{"compound": "orthorhombic CuScSn₂O₆", "space_group": "No. 38", "method": "DFT-r2SCAN", "volume [A^3/atom]": 13.1}
{"compound": "tetragonal TeMoO₆", "space_group": "No. 123", "system": "pressure: 7.5 GPa", "method": "DFT-r2SCAN", "volume [A^3/atom]": 12.8}
{"compound": "wurtzite InP", "space_group": "P63mc", "system": "+2.4% uniaxial strain along [0001]", "experiment": "unstrained InP (F-43m): volume = 25.27 Å³/atom (diffraction)", "method": "DFT (LDA)", "volume [A^3/atom]": 25.2}
{"compound": "tetragonal ordered In₀.₈Ga₀.₂As₀.₄Sb₀.₆", "space_group": "No. 119", "method": "DFT-PBEsol", "volume [A^3/atom]": 31.1}
{"compound": "zinc-blende Sn₀.₅Ge₀.₅", "method": "GFN1-xTB (tight binding)", "volume [A^3/atom]": 28.3}
{"compound": "tetragonal MnS", "space_group": "No. 119", "experiment": "MnS (F-43m): volume = 21.95 Å³/atom (diffraction)", "method": "DFT-PBEsol", "volume [A^3/atom]": 19.3}
{"compound": "AlBiO4", "space_group": "P63mc", "method": "SevenNet-l3i5 (machine-learned potential)", "volume [A^3/atom]": 27.0}
{"compound": "WTaSTe3", "space_group": "P3m1", "system": "at 4 GPa", "method": "rev-vdW-DF2", "volume [A^3/atom]": 22.2}
{"compound": "cubic double perovskite Ba₂CaMoO₆", "system": "biaxially strained by -3% in the (001) plane", "experiment": "unstrained Ba2CaMoO6 (Fm-3m): volume = 14.71 Å³/atom (diffraction)", "method": "PET-OMat-S (machine-learned potential)", "volume [A^3/atom]": 14.6}
{"compound": "monoclinic Ge₂SiN₄", "space_group": "No. 6", "system": "+1% axial strain in the [010] direction", "method": "DFT (LDA)", "volume [A^3/atom]": 11.6}
{"compound": "TaNbCN", "space_group": "P3m1", "system": "+2.4% biaxial strain in the (11-20) plane", "method": "PET-OMat-S (machine-learned potential)", "volume [A^3/atom]": 14.1}
{"compound": "tetragonal LuNaSSe", "space_group": "No. 109", "method": "DFT-PBE", "volume [A^3/atom]": 23.1}